First-principles data

With r²SCAN, we obtain for CsHf2N3 (P-3m1) a density of 9.64 g/cm³, an energy above competing phases of 4 meV/atom and a cohesive energy of 6.10 eV/atom.

Calculations on Ti₂OsAl (Pmma) with r²SCAN yield a magnetic moment of 0.00 μB per atom.

With r²SCAN, we obtain for the (0 0 1) face of Au₉Ti₂₄N₁₆ (Cm) (remark: on (001), next to Au) a barrier to splitting gaseous H2O in r2SCAN of 1.32 eV, a barrier to splitting adsorbed H2O in r2SCAN of 1.60 eV, a transition-state energy for splitting H2O in r2SCAN of 1.32 eV and an energy of H2O's fragments side by side in r2SCAN of 1.09 eV.

With r²SCAN+U, we obtain for La₂NiGeO₆ (P2₁/c) a volume of 11.8 Å³ per atom.

With r²SCAN+rVV10, we obtain for Fr₃Ga₁₃As₁₀ (Pm3̄) (no spin) a density of 6.08 g/cm³ and a states at Fermi level of 0.035 per eV per atom.

With r²SCAN+rVV10, we obtain for Ni2InSi2 (I4/mmm) a formation energy of -0.14 eV per atom.

With PBEsol, we obtain for ZnHfTe (P4/nmm) a formation energy of -0.35 eV per atom.

With r²SCAN+rVV10, we obtain for InGa7N8 (Cm) a density of 6.27 g/cm³, an energy above competing phases of 29 meV/atom and a cohesive energy of 4.48 eV/atom.

With r²SCAN, we obtain for a neutral Cu monovacancy in CuAlSi₂As₄ (Pmn2₁) (Cu-rich) a formation energy of 0.58 eV.

Calculations on cesium magnesium phosphate (Pnma) with HSE06 yield a volume of 17.5 Å³ per atom. Experiment gives it a volume of 17.02 Å³/atom (293 K, diffraction).

With G0W0 with spin-orbit coupling, we obtain for potassium ditungstate (Cmce) a computed band gap of 6.20 eV.

Calculations on Mg₃Ga₄Al₂Te₁₂ (P1) with r²SCAN yield a formation energy of -0.62 eV per atom.

With r²SCAN, we obtain for ordered Sn₀.₀₆₂₅Si₀.₉₃₇₅ (F4̄3m) a density of 2.67 g/cm³ and a cohesive energy of 4.53 eV/atom.

With r²SCAN, we obtain for V₁₃O₁₆ (I4̄3m) a formation energy of -2.48 eV per atom.

Calculations on the (0001) face of Re₃Co (P6₃/mmc) with r²SCAN yield a surface energy of 2.91 J/m².

With r²SCAN, we obtain for the (010) surface of Pt3InGe5 (Imm2) a surface energy of 0.84 J/m².